First-principles data

Experiment gives FeCuO2 (R-3m) an ordered moment of 4.4 μB (for Fe, by neutron diffraction) and a saturation moment per atom of 1.25 μB (delafossite, rhombohedral, powder, in a saturating field, 8 K, pulsed-field magnetization). When delafossite FeCuO$_{2}$ is calculated with HSE06, the site magnetic moment (max.) is 4.06 μ_B and the saturation magnetisation μ_0M_s is 1.27 T.
We ran r²SCAN on NiHfY (Cmcm) and found that its site magnetic moment (max.) is 0.23 μ_B, its saturation magnetisation μ_0M_s is 0.00 T, its abs((N_↑ − N_↓)/(N_↑ + N_↓)) at E$_{F}$ is 0.00 % and its energy of the lowest non-ferromagnetic order relative to the ferromagnetic state is -4 meV per magnetic atom.
When G-phase Co$_{16}$Zr$_{6}$Si$_{7}$ is calculated with r²SCAN, the site magnetic moment (max.) is 1.22 μ_B, the saturation magnetisation μ_0M_s is 0.00 T, the abs((N_↑ − N_↓)/(N_↑ + N_↓)) at E$_{F}$ is 0.00 % and the energy of the lowest non-ferromagnetic order relative to the ferromagnetic state is -30 meV per magnetic atom.
When Fe$_{5}$Ge$_{2}$ (R-3m) is calculated with r²SCAN, the site magnetic moment (max.) is 2.83 μ_B, the saturation magnetisation μ_0M_s is 1.66 T, the abs((N_↑ − N_↓)/(N_↑ + N_↓)) at E$_{F}$ is 13 % and the energy of the lowest non-ferromagnetic order relative to the ferromagnetic state is 94 meV per magnetic atom.
We ran r²SCAN on NiSr$_{6}$ (Cmcm) and found that its site magnetic moment (max.) is 0.34 μ_B, its saturation magnetisation μ_0M_s is 0.00 T, its abs((N_↑ − N_↓)/(N_↑ + N_↓)) at E$_{F}$ is 0.00 % and its energy of the lowest non-ferromagnetic order relative to the ferromagnetic state is -43 meV per magnetic atom.
When YCr2B6 (Immm) is calculated with r²SCAN, the site magnetic moment (max.) is 0.96 μ_B, the saturation magnetisation μ_0M_s is 0.00 T, the abs((N_↑ − N_↓)/(N_↑ + N_↓)) at E$_{F}$ is 0.00 % and the energy of the lowest non-ferromagnetic order relative to the ferromagnetic state is -19 meV per magnetic atom.
When Cu$_{3}$Ni$_{6}$Co$_{2}$ (R-3m) is calculated with r²SCAN (remark: the magnetic order is undecided), the site magnetic moment (max.) is 2.00 μ_B, the saturation magnetisation μ_0M_s is 0.71 T, the abs((N_↑ − N_↓)/(N_↑ + N_↓)) at E$_{F}$ is 58 % and the energy of the lowest non-ferromagnetic order relative to the ferromagnetic state is 0.0 meV per magnetic atom.
We ran r2SCAN+U on olivine MnLiAsO$_{4}$ and found that its site magnetic moment (max.) is 4.24 μ_B, its saturation magnetisation μ_0M_s is 0.00 T and its energy of the lowest non-ferromagnetic order relative to the ferromagnetic state is -14 meV per magnetic atom.
When UMg3Ni8 (R3m) is calculated with r²SCAN (remark: the magnetic order is undecided), the site magnetic moment (max.) is 1.64 μ_B, the saturation magnetisation μ_0M_s is 0.03 T and the abs((N_↑ − N_↓)/(N_↑ + N_↓)) at E$_{F}$ is 41 %.
When Ir$_{2}$ScO$_{6}$ (P4$_{2}$/mnm) is calculated with r²SCAN (remark: the magnetic order is undecided), the site magnetic moment (max.) is 0.20 μ_B, the saturation magnetisation μ_0M_s is 0.00 T, the abs((N_↑ − N_↓)/(N_↑ + N_↓)) at E$_{F}$ is 0.00 % and the energy of the lowest non-ferromagnetic order relative to the ferromagnetic state is -2 meV per magnetic atom.
We ran r²SCAN on Ga$_{3}$Fe$_{2}$Mn (Cmmm) and found that its site magnetic moment (max.) is 3.28 μ_B, its saturation magnetisation μ_0M_s is 0.00 T, its abs((N_↑ − N_↓)/(N_↑ + N_↓)) at E$_{F}$ is 0.00 % and its energy of the lowest non-ferromagnetic order relative to the ferromagnetic state is -103 meV per magnetic atom.
We ran HSE06 on LiMn(CO3)2 (P-1) and found that its site magnetic moment (max.) is 3.38 μ_B, its saturation magnetisation μ_0M_s is 0.00 T and its energy of the lowest non-ferromagnetic order relative to the ferromagnetic state is -6 meV per magnetic atom.
We ran r²SCAN on Sn$_{2}$MnLu (Pbam) (remark: the magnetic order is undecided) and found that its site magnetic moment (max.) is 3.76 μ_B, its saturation magnetisation μ_0M_s is 0.00 T, its abs((N_↑ − N_↓)/(N_↑ + N_↓)) at E$_{F}$ is 0.00 % and its energy of the lowest non-ferromagnetic order relative to the ferromagnetic state is -2 meV per magnetic atom.
When MnTbO$_{4}$ (I4$_{1}$/amd) is calculated with r2SCAN+U (remark: 4f moments left out), the site magnetic moment (max.) is 1.53 μ_B, the saturation magnetisation μ_0M_s is 0.00 T and the energy of the lowest non-ferromagnetic order relative to the ferromagnetic state is -6 meV per magnetic atom.
We ran r²SCAN on pyrochlore Ir$_{2}$La$_{2}$O$_{7}$ (remark: the magnetic order is undecided) and found that its site magnetic moment (max.) is 0.37 μ_B, its saturation magnetisation μ_0M_s is 0.10 T and its abs((N_↑ − N_↓)/(N_↑ + N_↓)) at E$_{F}$ is 42 %.
When TlCrTe2 (P-3m1) is calculated with r²SCAN (remark: the magnetic order is undecided), the site magnetic moment (max.) is 3.29 μ_B, the saturation magnetisation μ_0M_s is 0.00 T, the abs((N_↑ − N_↓)/(N_↑ + N_↓)) at E$_{F}$ is 0.00 % and the energy of the lowest non-ferromagnetic order relative to the ferromagnetic state is -1 meV per magnetic atom.
We ran r2SCAN+U on CrPtSbO$_{6}$ (P4$_{2}$nm) and found that its site magnetic moment (max.) is 2.41 μ_B, its saturation magnetisation μ_0M_s is 0.00 T and its energy of the lowest non-ferromagnetic order relative to the ferromagnetic state is -3 meV per magnetic atom.
We ran r²SCAN on In$_{5}$CoCa (P4/mmm) and found that its site magnetic moment (max.) is 1.05 μ_B, its saturation magnetisation μ_0M_s is 0.00 T, its abs((N_↑ − N_↓)/(N_↑ + N_↓)) at E$_{F}$ is 0.00 % and its energy of the lowest non-ferromagnetic order relative to the ferromagnetic state is -28 meV per magnetic atom.
When Fe13Co2 (C2/m) is calculated with r²SCAN, the site magnetic moment (max.) is 2.86 μ_B, the saturation magnetisation μ_0M_s is 2.54 T, the abs((N_↑ − N_↓)/(N_↑ + N_↓)) at E$_{F}$ is 63 % and the energy of the lowest non-ferromagnetic order relative to the ferromagnetic state is 106 meV per magnetic atom.
When Sn$_{4}$Mn (I4/mmm) is calculated with r2SCAN+rVV10, the site magnetic moment (max.) is 3.71 μ_B, the abs((N_↑ − N_↓)/(N_↑ + N_↓)) at E$_{F}$ is 16 % and the energy of the lowest non-ferromagnetic order relative to the ferromagnetic state is 35 meV per magnetic atom.
When IrSr$_{2}$N$_{2}$ (I4/mmm) is calculated with r²SCAN, the site magnetic moment (max.) is 0.21 μ_B, the saturation magnetisation μ_0M_s is 0.00 T, the abs((N_↑ − N_↓)/(N_↑ + N_↓)) at E$_{F}$ is 0.00 % and the energy of the lowest non-ferromagnetic order relative to the ferromagnetic state is -5 meV per magnetic atom.
We ran r²SCAN on MnCu$_{4}$S$_{4}$ (P-43m) and found that its site magnetic moment (max.) is 3.75 μ_B, its saturation magnetisation μ_0M_s is 0.23 T, its abs((N_↑ − N_↓)/(N_↑ + N_↓)) at E$_{F}$ is 89 % and its energy of the lowest non-ferromagnetic order relative to the ferromagnetic state is 13 meV per magnetic atom.
When Cs2TaCl6 (Fm-3m) is calculated with r²SCAN (remark: the magnetic order is undecided), the site magnetic moment (max.) is 0.55 μ_B, the saturation magnetisation μ_0M_s is 0.04 T and the energy of the lowest non-ferromagnetic order relative to the ferromagnetic state is 1 meV per magnetic atom.
We ran r²SCAN on hexagonal Co$_{2}$Ge (P6$_{3}$/mmc) and found that its site magnetic moment (max.) is 1.57 μ_B, its saturation magnetisation μ_0M_s is 0.00 T, its abs((N_↑ − N_↓)/(N_↑ + N_↓)) at E$_{F}$ is 0.00 % and its energy of the lowest non-ferromagnetic order relative to the ferromagnetic state is -40 meV per magnetic atom.
We ran r²SCAN on TiCrAs (P-62m) and found that its site magnetic moment (max.) is 2.54 μ_B, its saturation magnetisation μ_0M_s is 0.54 T, its abs((N_↑ − N_↓)/(N_↑ + N_↓)) at E$_{F}$ is 50 % and its energy of the lowest non-ferromagnetic order relative to the ferromagnetic state is 90 meV per magnetic atom.
In the lab, Fe0.75Rh0.25 (alloy) shows a saturation moment per atom of 2.39 μB (0 K). We ran r²SCAN on Fe3Rh (P4/mmm) and found that its site magnetic moment (max.) is 3.15 μ_B, its saturation magnetisation μ_0M_s is 2.23 T, its abs((N_↑ − N_↓)/(N_↑ + N_↓)) at E$_{F}$ is 39 % and its energy of the lowest non-ferromagnetic order relative to the ferromagnetic state is 99 meV per magnetic atom.
When A15 Nb3Ge (Pm-3n) is calculated with r²SCAN (remark: the magnetic order is undecided), the site magnetic moment (max.) is 0.09 μ_B, the saturation magnetisation μ_0M_s is 0.09 T, the abs((N_↑ − N_↓)/(N_↑ + N_↓)) at E$_{F}$ is 9 % and the energy of the lowest non-ferromagnetic order relative to the ferromagnetic state is 1 meV per magnetic atom.
We ran r²SCAN on YMn4B4 (P2/c) and found that its site magnetic moment (max.) is 2.16 μ_B, its saturation magnetisation μ_0M_s is 0.00 T, its abs((N_↑ − N_↓)/(N_↑ + N_↓)) at E$_{F}$ is 0.00 % and its energy of the lowest non-ferromagnetic order relative to the ferromagnetic state is -8 meV per magnetic atom.
We ran revTPSS on NbYGe (P4/nmm) (remark: the magnetic order is undecided) and found that its site magnetic moment (max.) is 0.18 μ_B, its saturation magnetisation μ_0M_s is 0.10 T, its abs((N_↑ − N_↓)/(N_↑ + N_↓)) at E$_{F}$ is 11 % and its energy of the lowest non-ferromagnetic order relative to the ferromagnetic state is 4 meV per magnetic atom.
When CeCrN2 (Pnma, no. 62) is calculated with r²SCAN, the site magnetic moment (max.) is 2.30 μ_B, the saturation magnetisation μ_0M_s is 0.00 T and the energy of the lowest non-ferromagnetic order relative to the ferromagnetic state is -240 meV per magnetic atom.
We ran r²SCAN on Cu6NbO8 (I422) and found that its site magnetic moment (max.) is 0.45 μ_B, its saturation magnetisation μ_0M_s is 0.00 T, its abs((N_↑ − N_↓)/(N_↑ + N_↓)) at E$_{F}$ is 0.00 % and its energy of the lowest non-ferromagnetic order relative to the ferromagnetic state is -40 meV per magnetic atom.
When FeCo4Ga (C2/m) is calculated with r²SCAN, the site magnetic moment (max.) is 3.01 μ_B, the saturation magnetisation μ_0M_s is 1.67 T, the abs((N_↑ − N_↓)/(N_↑ + N_↓)) at E$_{F}$ is 57 % and the energy of the lowest non-ferromagnetic order relative to the ferromagnetic state is 52 meV per magnetic atom.